Task: estimate the DFT (r2SCAN) result for BePbF6 [P21/c].
Answer: mean atomic volume 15.1 Å³ per atom

Task: estimate the r²SCAN+rVV10 result for PdTi [P4/mmm].
Answer: mean atomic volume 15.3 Å³ per atom
Experiment gives PdTi (Pm-3m) a volume of 16.08 Å³/atom (diffraction).

Task: estimate the r²SCAN+rVV10 result for CuY2CsO4 [P-6m2].
Answer: mean atomic volume 16.7 Å³ per atom

Q: What does DFT (r2SCAN) give for Rh2LuCa [Fm-3m]?
A: The mean atomic volume is 18.8 Å³ per atom.

Q: What does rev-vdW-DF2 give for Ta4SeS [P4mm]?
A: The mean atomic volume is 17.9 Å³ per atom.

Q: What does r²SCAN+rVV10 give for RbYZnTe3 [Cmcm]?
A: The mean atomic volume is 33.8 Å³ per atom.

Task: estimate the DFT (r2SCAN) result for UPt2 [I4/mmm].
Answer: mean atomic volume 19.7 Å³ per atom
Experimentally, UPt2 (Cmcm) has a volume of 18.61 Å³/atom (diffraction).

Q: What does DFT (r2SCAN) give for GaO(OH) [P21/c]?
A: The mean atomic volume is 7.7 Å³ per atom.
Experimentally, GaO(OH) (Pnma) has a volume of 8.19 Å³/atom (diffraction).